N4NbTi4 [Cm, monoclinic]; r²SCAN; r2SCAN Fermi-surface spread of the superconducting gap Δk, including any spin-orbit correction 49 %; clean-limit London penetration depth (r2SCAN, with any spin-orbit correction) 71 nm; ξ_clean (r²SCAN, incl. spin-orbit coupling correction, if any) 83 nm; λ⟨ω²⟩ (r2SCAN, with any SOC correction) 928 meV²; ω_log 32.2 meV
Sb2Te3 [C2/m]; r2SCAN+rVV10; compression modulus 25 GPa; vs experiment: Sb2Te3 (alpha, rhombohedral, R-3m): bulk modulus 36.1 GPa (powder, equation of state from earlier experiments)
AsMgNTh [R-3m, rhombohedral]; r²SCAN; net spin moment 0.0 μ_B/atom
KCd2AlTe4 [Pmn21]; r²SCAN; net spin moment 0.0 μ_B/atom